DFT results

compound & symmetry & case & functional & remark & result & measured \\
\hline
Nb5V2C3N4 & Imm2 & - & PET-OMAD-S (machine-learned potential) & - & volume 10 Å³ per atom & - \\
Hf2NbTi3C6 & C2/m & -3.6% biaxial strain in the (001) plane, other dimensions held & PBEsol & - & density of states within about 0.4 eV of the Fermi level 0.208 states/eV per atom & - \\
GeSiN2O & Cc & Cc order with 43% unlike pairs & HSE06+D3(BJ) & - & theoretical band gap 5.3 eV & - \\
Pb2SbBr & P3m1 & - & PBE0@PBE & - & theoretical smallest direct gap 1.325 eV & - \\
2H-Ag & - & - & r2SCAN & - & volume 17 Å³ per atom & volume = 17.81 Å³/atom (diffraction) \\
hexagonal H2CdO2 & - & -1.5% uniaxial strain along [0001] & MACE-MPA-0+D3(BJ) (machine-learned potential) & without LO-TO splitting & top optical phonon 3714 cm⁻¹ & unstrained H2CdO2 (P-3m1): highest zone-centre phonon = 3607 cm⁻¹ (powder, infrared absorption) \\
ScGe2SbS5 & P3m1 & - & LDA & - & mean electron mass 0.75 electron masses & - \\
FePTe3 & C2/m & - & rev-vdW-DF2 & - & density 6.411 g/cm³; mean distance to the nearest neighbour 2.481 Å; lattice constant a 6.731 Å; lattice constant b 11.70 Å; lattice constant c 6.561 Å; β of the conventional cell 109.6 ° & - \\
Y2O2Te & I4/mmm & +1% biaxial strain in the (001) plane & HSE06@PBE & - & theoretical band gap 1.7 eV & - \\
ordered Zr0.25Ti0.75Se2 & P-4m2 & +1% biaxial strain in the (100) plane & GFN1-xTB (tight binding) & - & theoretical band gap 0.0 eV & - \\
NbWC & P3m1 & - & SevenNet-l3i5 (machine-learned potential) & - & energy of formation -0.3 eV per atom & - \\
NiSBr & - & 2D sheet, +1.5% uniaxial strain along a shortest lattice vector & LDA & - & lattice constant a 3.357 Å; lattice constant b 4.519 Å; mean distance to the nearest neighbour 2.268 Å; height between the outermost atoms 5.241 Å; shortest distance from S to its first shell of neighbours 2.217 Å; longest distance from S to its first shell of neighbours 2.305 Å & - \\
hexagonal Ge2Sb2Te5 & P-3m1 & -1% uniaxial strain along [11-20] & optB88-vdW & - & volume 32 Å³ per atom & - \\
SnTe2 & Fd-3m & -1.5% biaxial strain in the (001) plane & LDA & - & volume 29 Å³ per atom & - \\
Ba2ScTaO6 & P4/mmm & +0.5% biaxial strain in the (110) plane & PBE & - & energy relative to the unstrained cell 0.531 meV/atom; mean in-plane stress, positive in tension 1.389 GPa & - \\
In2AlP2As & Cm & +1% uniaxial strain along [010] & PBEsol & - & lowest optical phonon at the zone centre (negative if imaginary) 59.74 cm⁻¹ & - \\
spinel ZnSc2O4 & - & - & SevenNet-l3i5 (machine-learned potential) & - & volume 12 Å³ per atom & - \\
ZnSnBi2 & R3m & +4.5% shear strain between [11-20] and [0001] & PBEsol & - & mean distance to the nearest neighbour 2.772 Å; shortest distance from Zn to its first shell of neighbours 2.674 Å; longest distance from Zn to its first shell of neighbours 2.835 Å & - \\
KHF2 & I4/mcm & +1.5% uniaxial strain along [100] & PBE & - & theoretical band gap 7.7 eV & - \\
beta-Y2Si2O7 & - & +1% uniaxial strain along [010] & PBEsol & - & theoretical band gap 4.8 eV & - \\
CaFe2HfO6 & R32 & at 6 GPa & PBEsol & - & volume 9 Å³ per atom & - \\
Sr2HfNbO6 & P4/mmm & - & MACE-MPA-0 (machine-learned potential) & - & bulk modulus 162 GPa & - \\
HfSSe & P-3m1 & P-3m1 order with 38% unlike pairs & MACE-MPA-0+D3(BJ) (machine-learned potential) & - & energy of formation -1.5 eV per atom & - \\
ordered In0.2Ga0.8N & R3m & +1.5% biaxial strain in the (0001) plane & LDA & - & strain normal to the (0001) plane -0.725 % & - \\
AlPAs2 & P-3m1 & - & LDA & - & density of states within about 0.2 eV of the Fermi level 0.240 states/eV per atom & - \\
In3Te2S & I4/mmm & at 3 GPa & r²SCAN+rVV10 & - & volume 26 Å³ per atom & - \\
CoNi2Cu4 & Imm2 & - & PBE & - & lattice constant a 2.504 Å; lattice constant b 3.636 Å; lattice constant c 17.66 Å; density 8.893 g/cm³; mean distance to the nearest neighbour 2.483 Å; shortest distance from Co to its first shell of neighbours 2.472 Å & - \\
ordered Sn0.75Ge0.25O2 & C2/m & -1.5% biaxial strain in the (001) plane & PBEsol & - & lattice constant a 9.172 Å; lattice constant b 6.183 Å; lattice constant c 4.799 Å; density 6.793 g/cm³; mean distance to the nearest neighbour 1.960 Å; shortest distance from Sn to its first shell of neighbours 2.020 Å & - \\
Pb6SeS2Te3 & P31m & - & PBE+rVV10L & - & energy of formation -0.3 eV per atom & - \\
GeSe & - & 2D sheet, +4.8% uniaxial strain along a shortest lattice vector & PBEsol & without LO-TO splitting & top optical phonon 245 cm⁻¹ & - \\
TeSeO6 & Pmma & - & PET-OMat-S (machine-learned potential) & without LO-TO splitting & top optical phonon 813 cm⁻¹ & - \\
ordered InP0.5Sb0.5 & P3m1 & -1.2% biaxial strain in the (10-10) plane & PBEsol & - & volume 29 Å³ per atom & - \\